1. IrFe4Ru4 (I4/mmm): PET-OMat-S (machine-learned potential) average volume per atom 12 Å³/atom
2. TaMo6 (R-3m): PET-MAD-S 1.6 (machine-learned potential) average volume per atom 16 Å³/atom
3. Ba2RhNi2 (R-3m): r²SCAN average volume per atom 29 Å³/atom
4. Ta3Nb3In2 (I4mm): optB88-vdW average volume per atom 19 Å³/atom
5. CaPS3 (R-3): PET-MAD-S 1.6+D3(BJ) (machine-learned potential) average volume per atom 23 Å³/atom
6. Fe7GaAl4 (P-3m1): PET-OMat-S (machine-learned potential) average volume per atom 12 Å³/atom
7. Cd2HgTe3 (Imm2): PBEsol average volume per atom 34 Å³/atom
8. tetragonal RhPd₄Zn₅ (P4/mmm, tetragonal): PET-OMAD-S (machine-learned potential) average volume per atom 14 Å³/atom
9. orthorhombic ordered YbNi₂As₁.₅P₀.₅ (Amm2, orthorhombic): PBEsol (remark: doubtful: it relaxed to a cell whose proportions differ from the given one's by over 8%) average volume per atom 15 Å³/atom
10. monoclinic ordered MgSe₀.₂S₀.₆Te₀.₂ (Cm, monoclinic): HSE06 average volume per atom 20 Å³/atom
11. orthorhombic TeSO₄ (Ima2, orthorhombic): PBEsol average volume per atom 15 Å³/atom
12. rhombohedral Rh (R3̄m, rhombohedral): PET-MAD-S 1.6 (machine-learned potential) average volume per atom 14 Å³/atom [experimental value: Rh (Fm-3m): volume = 13.75 Å³/atom (diffraction)]
13. Sr4InAu3N4 (I4mm): PBEsol average volume per atom 19 Å³/atom
14. orthorhombic Cs₂KMoBr₃Cl₃ (Fmm2, orthorhombic): PBEsol average volume per atom 33 Å³/atom
15. triclinic AgAu₃Hg₄Se₃S (P1, triclinic): PET-MAD-S 1.6 (machine-learned potential) average volume per atom 26 Å³/atom
16. tetragonal SrCuGaN (P4/nmm, tetragonal): PBEsol average volume per atom 17 Å³/atom
17. orthorhombic Hf₃Ti₂NbCoSb₂ (Amm2, orthorhombic): r²SCAN average volume per atom 19 Å³/atom
18. monoclinic Ga₄NAsPSb (C2, monoclinic): r²SCAN average volume per atom 20 Å³/atom
19. Ti3TaW4 (Cmm2): PBEsol average volume per atom 16 Å³/atom
20. tetragonal RuRhNi₂Cu₈ (I4/mmm, tetragonal): PBEsol average volume per atom 12 Å³/atom
21. hexagonal MoNiCu (P6̄m2, hexagonal): PBEsol average volume per atom 12 Å³/atom
22. monoclinic LaTl₅S₄ (C2/m, monoclinic): PET-OMat-S (machine-learned potential) average volume per atom 33 Å³/atom
23. rhombohedral Zr₃Te₂Se (R32, rhombohedral): optPBE-vdW average volume per atom 23 Å³/atom
24. monoclinic Ti₂Se (C2/m, monoclinic): r²SCAN average volume per atom 18 Å³/atom [experimental value: Ti2Se (Pnnm): volume = 16.46 Å³/atom (diffraction)]
25. tetragonal HfCoSi (I4/mmm, tetragonal): r²SCAN+rVV10 average volume per atom 14 Å³/atom
26. tetragonal Sc₄CSe₃ (I4/mmm, tetragonal): BEEF-vdW average volume per atom 19 Å³/atom
27. orthorhombic Ag₂AuCu₅ (Cmmm, orthorhombic): EAM (force field) (remark: doubtful: it relaxed to a cell whose proportions differ from the given one's by over 8%) average volume per atom 14 Å³/atom
28. TiAgAl2 (I-4m2): PBEsol+SOC average volume per atom 16 Å³/atom
29. tetragonal ordered FrNa₀.₇₅Li₀.₂₅Te (I4̄2m, tetragonal): PET-MAD-S 1.6 (machine-learned potential) average volume per atom 40 Å³/atom
30. orthorhombic FeZn₂ (Cmcm, orthorhombic): PBEsol average volume per atom 13 Å³/atom
31. WMoCrC3 (P3m1): MACE-MPA-0 (machine-learned potential) average volume per atom 10 Å³/atom
32. monoclinic ScSbSe₃ (P2₁/m, monoclinic): HSE06+D3 average volume per atom 27 Å³/atom